Calculated properties

formula & space group & system & theory & cell volume per atom [Å³/atom] & experimental value \\
\hline
C40 CrSi2 & - & - & BEEF-vdW & 11.8 & volume = 12.02 Å³/atom (diffraction) \\
AuIn2 & Fm-3m & - & r²SCANh & 23.4 & volume = 22.91 Å³/atom (diffraction) \\
rock-salt SmS & No. 225 & 4f electrons in the valence & DFT-PBE & 24.5 & volume = 23.15 Å³/atom (diffraction) \\
alpha-MoSi2 & No. 139 & - & B3LYP & 13.8 & volume = 13.42 Å³/atom (diffraction) \\
Al3Pd2Sm & No. 191 & - & BEEF-vdW & 18.3 & volume = 17.76 Å³/atom (diffraction) \\
monoclinic MoO2 & No. 14 & - & RPBE & 11.4 & volume = 10.83 Å³/atom (diffraction) \\
Cu2NiSn & Fm-3m & - & AM05 & 13.3 & volume = 13.26 Å³/atom (diffraction) \\
alpha-AlO2H & - & - & DFT (LDA) & 7.1 & volume = 7.38 Å³/atom (diffraction) \\
ZrS3 & P21/m & - & r²SCAN0 & 21.5 & - \\
zinc-blende AlP & - & - & BEEF-vdW & 20.9 & - \\
joegoldsteinite (Cr2MnS4) & - & - & BLYP & 19.1 & volume = 18.45 Å³/atom (diffraction) \\
RbBO2 & R-3c & - & rev-vdW-DF2 & 16.0 & volume = 16.12 Å³/atom (293 K, diffraction) \\
otavite (CdCO3) & R-3c & - & optB86b-vdW & 11.6 & volume = 11.39 Å³/atom (diffraction) \\
CaO2H2 & No. 164 & - & r²SCAN+rVV10 & 10.5 & volume = 10.97 Å³/atom (298 K, diffraction) \\
Ga3SmK3B12S12I & No. 182 & - & vdW-DF2 & 22.1 & volume = 21.05 Å³/atom (293 K, diffraction) \\
Bi4CsTe6 & No. 12 & - & DFT-PBE & 38.7 & volume = 36.49 Å³/atom (293 K, diffraction) \\
NaBrO3 & P213 & - & MS2 & 15.0 & volume = 15.09 Å³/atom (diffraction) \\
CeB4 & No. 127 & - & PET-OMATPES (a learned potential that was trained on r²SCAN), at its own relaxed structure and not DFT's & 10.5 & volume = 10.64 Å³/atom (diffraction) \\
Ni2YB2C & No. 139 & - & DFT-PBE & 10.9 & - \\
cubic SrCl2 & - & - & BEEF-vdW & 29.8 & volume = 28.30 Å³/atom (diffraction) \\
InNaTe2 & No. 140 & - & r²SCANh & 31.7 & volume = 31.53 Å³/atom (diffraction) \\
KTP-type RbTiO5As & - & - & RPBE & 16.2 & volume = 14.90 Å³/atom (295 K, diffraction) \\
C15 HfZn2 & Fd-3m & - & r²SCAN0 & 16.3 & volume = 16.34 Å³/atom (diffraction) \\
BaCuTeF & P4/nmm & - & r²SCAN0 & 23.0 & - \\